DFT results

compound & space group & case & method & remark & result & experiment \\
\hline
ordered Mg0.125Cd0.125Zn0.75O & Cm & phosphorus on the oxygen site (PO) (site 2 of 6), 1-in-16 replacement & SevenNet-0 (machine-learned potential) & - & substitution energy E_sub 3.87 eV & - \\
ordered W0.5Mo0.5Te2 & P-6m2 & bismuth on the tellurium site (BiTe) (next to 3 W), 1-in-16 replacement & rVV10 & - & substitution energy E_sub 1.48 eV & - \\
PtCoO2 & R-3m & neutral cobalt monovacancy (VCo), pure-element reservoirs, 28-atom supercell & DFT (PBEsol) & doubtful & formation enthalpy 2.47 eV & - \\
ordered PbTe0.75Se0.25 & Pm-3m & - & DFT (PBE) & doubtful: the cell and its end members may not have kept one structure & E_mix (ref. PbSe and PbTe, both Fm-3m) 22.76 meV/atom & - \\
RhTe2 & Pa-3 & (001) surface, 6.4 Å film & r2SCAN meta-GGA & - & E_vac − EF 4.66 eV & - \\
PtTe2 & P-3m1 & (11-20) surface, 10.1 Å film & DFT (PBE) & - & E_vac − EF 4.38 eV & PtTe2 (1T, P-3m1): work function 4.65 eV (single crystal, (001) face, ultraviolet photoelectron spectroscopy) \\
HfSn2SiO8 & Cmm2 & gallium on the tin site (GaSn) (site 1 of 2), 1-in-8 replacement & DFT (PBEsol) & - & lattice constant a 6.531 angstrom; lattice parameter b 6.552 angstrom; unit cell dimension c 6.156 angstrom; average bond length at the dopant site (6 nearest neighbors) 2.030 angstrom; ΔV_atom/V_atom -0.914 % & - \\
ordered Hf0.5Zr0.25Ti0.25S0.5Se1.5 & Cm & - & r2SCAN+D3(BJ) & - & volume per atom 23.8 Å^3/atom & - \\
NbOSe & P63mc & - & DFT (PBE) & - & electronic DOS in a window of about ±0.2 eV centered on the Fermi energy 1.224 states/eV per atom & - \\
2H-AuAlO2 (11-20) & P63/mmc & 5.9 Å slab & AM05 & - & electron affinity (EA) 4.26 eV & - \\
β-HgS & F-43m & (110) surface, 6.2 Å film & DFT (PBEsol) & - & electron affinity (EA) 4.67 eV & - \\
ZrN (zirconium nitride) & I4/mmm & molybdenum on the zirconium site (MoZr), 1-in-16 doping, with -0.75% equibiaxial strain parallel to (001) & DFT (PBE) & - & lattice constant a 3.224 angstrom; unit cell dimension c 4.585 angstrom; average bond length at the dopant site (6 nearest neighbors) 2.297 angstrom; ΔV_atom/V_atom -0.585 % & - \\
ordered Ge2.5Si0.5N4 & I-4 & indium on the germanium site (InGe) (site 2 of 2), 1-in-10 replacement & r2SCAN meta-GGA & doubtful & largest local magnetic moment (spin contribution) 0.437 Bohr magnetons & - \\
PbGeCl4 & Pmn21 & - & DFT (PBE) & - & volume per atom 32.7 Å^3/atom & - \\
GeSi5 & P-1 & antimony on the germanium site (SbGe), 1-in-4 replacement & GFN1-xTB (tight binding) & - & computed max. energy gap near EF 0.253 eV; computed gap between the highest occupied and lowest unoccupied levels 0.000 eV & - \\
beta-silicon nitride (0001) & - & 4.4 Å slab & PBEsol+D3(BJ) & - & ionization potential (IP) 5.89 eV & - \\